r²SCAN predicts that α-V2O5 [Pmmn] has a V/N of 12.7 Å^3/atom. Experimentally, it has a volume of 12.91 Å³/atom (diffraction). HSE06 predicts that CaCu4P2 [R-3m] (+1% isotropic strain within the (0001) plane) has a V/N of 15.3 Å^3/atom. HSE06 gives RuSeF [P3m1] (cell parameters taken from RuSF) a calculated E_gap of 1.31 eV. PET-OMAD-S (machine-learned potential) predicts that ordered Hg0.8Cd0.2S [I-4m2] has a compression modulus of 59 GPa. PBEsol predicts that Cs2SF4Cl2 [I4/m] (remark: without LO-TO splitting) has a highest optical phonon frequency at Γ of 485 cm^-1. HSE06 gives Pd2Cd5Ag [Cmmm] a density of electronic states g(E) within roughly 0.2 eV on either side of the Fermi level of 0.279 states/eV per atom. OFR2 gives Hf2MoRu [P4/mmm] a density of electronic states g(E) within roughly 0.2 eV on either side of the Fermi level of 0.827 states/eV per atom and an average Fermi velocity of 4.989 10⁵ m/s. r2SCAN+rVV10 predicts that BN [P-6m2] (-1.5% uniaxial deformation along [1-100]) has a V/N of 8.7 Å^3/atom. Experiment gives unstrained BN (F-43m) a volume of 5.91 Å³/atom (diffraction).